Crystal & Symmetry & System & Functional & Remark & Result & measured \\
\hline
orthorhombic ZnSbI & Cmcm & two-dimensional crystal, 2 monolayers & PET-OMAD-S+D3(BJ) (machine-learned potential) & - & cleavage energy 0.39 J/m² & - \\
Mg4Zr3TiO12 & P-1 & - & HSE06 & - & computed band gap 4.47 eV & - \\
tetragonal V2Sc & I4/mmm & (101) surface plane, d_slab = 9.0 Å & PBEsol & - & work function 3.61 eV & - \\
rhombohedral Fe3MoZr2 & R-3m & Nb on the Zr site, 1 of 12 replaced & HSE06 & doubtful: it includes the strain energy of another functional's geometry & substitution energy 0.35 eV & - \\
hexagonal ScYB4 & P6/mmm & neutral C in an interstitial position, 24-atom host supercell & TM & - & density of states within about 0.4 eV of the Fermi level 0.283 states/eV per atom & - \\
Eu2CoS2Te2O14 & P-1 & Se substituting for O (site 7 of 7), 1 in 28 & HISS & - & computed gap between filled and empty levels 0.105 eV; net spin moment of the cell 26 μB; largest spin moment on one atom 6.641 μB & - \\
Sr4PBr5 & C2/m & - & vdW-DF-cx & - & computed band gap 2.10 eV & - \\
orthorhombic Ga2BN3 & Imm2 & (100) surface plane, d_slab = 7.4 Å & r2SCAN & - & mean distance to the nearest neighbour 1.659 Å; distance between the film's outermost nuclei 5.955 Å; shortest distance between two atoms 1.453 Å & - \\
monoclinic SrSb2 & P21/m & (110) surface plane, d_slab = 12.7 Å & r²SCAN+SOC & - & density of states within about 0.2 eV of the Fermi level 0.441 states/eV per atom & - \\
Y2I3 & C2/m & Zr substituting for Y (9-fold site), 1 in 12 & r²SCAN+D3(BJ)-ATM & - & net spin moment of the cell 1 μB; largest spin moment on one atom 0.942 μB & - \\
tetragonal Bi2Pd4Ca & P42/mnm & - & HSE06 & - & computed band gap 0.00 eV & - \\
stishovite (SiO2) & - & (100) surface plane, d_slab = 6.3 Å & HSE06@PBE & - & computed band gap 6.70 eV & bulk SiO2 (P42/mnm): optical gap = 8.75 eV (single crystal, 290 K, optical absorption threshold) \\
Pu2TaRh9 & P-3m1 & - & r2SCAN & doubtful: a missing or small moment may come from starting with too little spin, or none & density of states within about 0.4 eV of the Fermi level 1.884 states/eV per atom; energy of mixing from PuRh3 and TaRh3 in the Pm-3m structure 12.34 meV/atom & - \\
monoclinic Mo2HfO8 & C2/c & Ta on the Hf site, 1 of 4 replaced & r2SCAN & - & net spin moment of the cell 1 μB; largest spin moment on one atom 0.189 μB & - \\
rhombohedral AlZnCu2Sc4 & R-3m & (11-20) surface plane, d_slab = 11.6 Å & r²SCAN+rVV10 & - & work function 3.92 eV & - \\
SiS2 & - & Ga on the Si site in a sheet, 11.1% Ga doping & WC & - & work function 6.29 eV & - \\
trigonal GaCuTe2 & P3m1 & - & PBEsol & - & elastic constant C33 108.3 GPa; elastic constant C44 17.39 GPa; Poisson's ratio (Hill average) 0.352; longitudinal speed of sound in a polycrystal 3.587 km/s; transverse speed of sound in a polycrystal 1.714 km/s; elastic Debye temperature 191.4 K & GaCuTe2 (I-42d): longitudinal speed of sound = 3.98 km/s (roughly, by ultrasonic pulses), transverse speed of sound = 2.12 km/s (by ultrasonic pulses); GaCuTe2 (chalcopyrite, I-42d): Debye temperature = 182 K \\
orthorhombic AgRbO2 & Cmcm & Cl on the O site, 1 of 16 replaced & BLYP & - & net spin moment of the cell 1.001 μB; largest spin moment on one atom 0.333 μB & - \\
triclinic Y6Sb2As3Te & P-1 & Mo on the Sb site, 1 of 6 replaced & PBEsol & - & lattice constant a 4.112 Å; lattice constant b 8.487 Å; lattice constant c 9.452 Å; change in volume per atom -0.870 % & - \\
Rb2Na2MgCd3Bi4 & Fmm2 & - & PBEsol & - & formation energy -0.31 eV per atom & - \\
Mg2Cr2O7 & C2/m & (110) surface, 14.8 Å film & PBEsol & - & largest spin moment on one atom 1.201 μB & - \\
orthorhombic AlIn6PAs6 & Imm2 & neutral In-on-As antisite (site 1 of 3), 28-atom host supercell & PBEsol & - & mean outward shift of the defect site's first shell of neighbours 0.131 Å; largest shift of a host atom 0.230 Å & - \\
tetragonal PdMoV2 & P4/mmm & (110) surface plane, d_slab = 8.7 Å & HSE06 & - & work function 4.40 eV & - \\
tetragonal AgNbHf & P4/nmm & (100) surface plane, d_slab = 5.1 Å & r²SCAN+SOC & doubtful: it includes the strain energy of another functional's geometry & surface energy 2.02 J/m² & - \\
CuBiO3 & P21/c & - & r2SCAN & - & volume 13.6 Å³ per atom & - \\
hexagonal Zr2Hf & P6/mmm & (10-10) surface plane, d_slab = 17.1 Å & LDA & - & density of states within about 0.2 eV of the Fermi level 1.110 states/eV per atom & - \\
tetragonal AuPd14Zr & P4/mmm & neutral O in an interstitial position, 32-atom supercell, elemental reference states & r2SCAN & - & formation energy 0.11 eV & - \\
orthorhombic WNb11 & Immm & (001) surface plane, d_slab = 4.9 Å & PET-OMat-S (machine-learned potential) & - & surface energy 2.15 J/m² & - \\
Pd2BaSb2 & - & (100)-oriented slab, roughly 7 Å in thickness, outermost Pd sites occupied by Cu & r2SCAN & doubtful & density of states within about 0.2 eV of the Fermi level 0.466 states/eV per atom & - \\
hexagonal Ag5Se & P-62m & (10-10) surface plane, d_slab = 8.7 Å & LDA & doubtful & work function 4.67 eV & - \\
trigonal CoMg2Br6 & P-31m & - & r²SCAN+rVV10 & - & computed band gap 1.59 eV & - \\
hexagonal Al3CoNb2 & P63/mmc & - & HSE06 & doubtful: it includes the strain energy of another functional's geometry & formation energy -0.40 eV per atom & - \\